DFT results

Pb3SSeTe (space group P3m1), As substituting for Se (site 2 of 2), 1 in 6 by vdW-DF -> theoretical widest gap near the Fermi level 0.595 eV, theoretical gap between filled and empty levels 0.000 eV
In4Se3S (space group Imm2, orthorhombic) by HISS -> theoretical widest gap near the Fermi level 1.591 eV, theoretical gap between filled and empty levels 1.591 eV
anatase titania by r2SCAN+rVV10+SOC -> theoretical widest gap near the Fermi level 2.509 eV, theoretical gap between filled and empty levels 2.509 eV [expt.: band gap = 3.2 eV (anatase)]
Ba4N2HI (space group R-3m, rhombohedral), chlorine substituting for iodine, on 1 of 4 sublattice sites by HSE06 hybrid DFT -> theoretical widest gap near the Fermi level 1.972 eV, theoretical gap between filled and empty levels 1.972 eV
InGa3Se4Te2 (space group Cm, monoclinic), sulfur substituting for tellurium (next to 3 Ga), 25% S-doped by AK13 -> theoretical widest gap near the Fermi level 1.626 eV, theoretical gap between filled and empty levels 1.626 eV
TiSi4C5 (space group Cm, monoclinic) by HISS -> theoretical widest gap near the Fermi level 2.677 eV, theoretical gap between filled and empty levels 2.677 eV
Cd3Hg2Zn2S7 (space group R3m, rhombohedral) by HSE06 hybrid DFT -> theoretical widest gap near the Fermi level 1.269 eV, theoretical gap between filled and empty levels 1.269 eV
In3Ga2AlAs6 (space group Pm, monoclinic) by HSE06 hybrid DFT -> theoretical widest gap near the Fermi level 0.703 eV, theoretical gap between filled and empty levels 0.703 eV
lithium niobate-type magnesium metatitanate, tin substituting for magnesium, on 1 of 8 sublattice sites by DD-r2SCANH -> theoretical widest gap near the Fermi level 3.259 eV, theoretical gap between filled and empty levels 2.465 eV [expt.: undoped MgTiO3 (geikielite, R-3): band gap = 3.7 eV]
CuAu-ordered CuInS2 (space group P-4m2) by r2SCAN+D3(BJ)-ATM -> theoretical widest gap near the Fermi level 0.362 eV, theoretical gap between filled and empty levels 0.362 eV [expt.: CuInS2 (chalcopyrite, I-42d): band gap = 1.53 eV (300 K)]
ReOCl4 (space group I4, tetragonal) by r2SCAN meta-GGA -> theoretical widest gap near the Fermi level 0.749 eV, theoretical gap between filled and empty levels 0.749 eV
Sn2GeSi3N8 (space group R3m), Zr substituting for Sn (6-fold site), 1 in 4 by HSE12s -> theoretical widest gap near the Fermi level 3.126 eV, theoretical gap between filled and empty levels 3.126 eV
Ba3SrTa2O9 (space group P-3m1, trigonal), rubidium substituting for barium (12-fold site), 16.7% Rb-doped by TASK -> theoretical widest gap near the Fermi level 4.496 eV, theoretical gap between filled and empty levels 0.000 eV
KZnB3O6 (space group P-1, triclinic), neutral oxygen monovacancy (site 6 of 6), periodic cell with 44 atoms by r2SCAN0 -> theoretical widest gap near the Fermi level 5.986 eV, theoretical gap between filled and empty levels 5.986 eV
NaLa2FeO6 (space group R-3, rhombohedral), neutral lanthanum monovacancy, periodic cell with 30 atoms by r2SCANh -> theoretical widest gap near the Fermi level 0.953 eV, theoretical gap between filled and empty levels 0.450 eV, net spin moment of the cell 12 μB, largest spin moment on one atom 2.644 μB
Rb2Li2ThO4 (space group C2/m, monoclinic) by HSE06 hybrid DFT -> theoretical widest gap near the Fermi level 4.990 eV, theoretical gap between filled and empty levels 4.990 eV
Mg3In2SnO8 (space group Cm, monoclinic), neutral oxygen monovacancy (site 2 of 8), periodic cell with 28 atoms by HSE06 hybrid DFT -> theoretical widest gap near the Fermi level 1.699 eV, theoretical gap between filled and empty levels 1.134 eV
Na2ZrGe2O7 (space group P-1, triclinic), nitrogen substituting for oxygen (site 4 of 7), on 1 of 14 sublattice sites by r2SCAN meta-GGA (remark: doubtful) -> theoretical widest gap near the Fermi level 2.050 eV
double perovskite Ba2UZnO6, neutral uranium monovacancy, periodic cell with 40 atoms by B3PW91 (remark: doubtful: the moment doesn't fit the electron count, so bands are partly filled on this k-mesh) -> theoretical widest gap near the Fermi level 2.446 eV, theoretical gap between filled and empty levels 0.000 eV, net spin moment of the cell 1 μB, largest spin moment on one atom 0.050 μB
MgZnSnO4 (space group Cm, monoclinic), fluorine substituting for oxygen (site 5 of 6), on 1 of 16 sublattice sites by DFT-LDA -> theoretical widest gap near the Fermi level 0.500 eV, theoretical gap between filled and empty levels 0.000 eV
SrLaAgS2Te (space group Cmcm), neutral Te vacancy, 36-atom cell by r2SCAN0 -> theoretical widest gap near the Fermi level 2.606 eV, theoretical gap between filled and empty levels 2.606 eV
Ag3PSe4 (space group Pmn21), Sn substituting for Ag (site 1 of 2), 1 in 12 by HSE06 hybrid DFT -> theoretical widest gap near the Fermi level 0.613 eV, theoretical gap between filled and empty levels 0.000 eV
K2Sn2S5 (space group C2/c, monoclinic) by optPBE-vdW -> theoretical widest gap near the Fermi level 1.477 eV, theoretical gap between filled and empty levels 1.477 eV [expt.: band gap = 2.36 eV (monoclinic)]
β-iron disilicide by DFT (PBEsol) -> theoretical widest gap near the Fermi level 0.707 eV, theoretical gap between filled and empty levels 0.707 eV [expt.: band gap = 0.85 eV (β, direct)]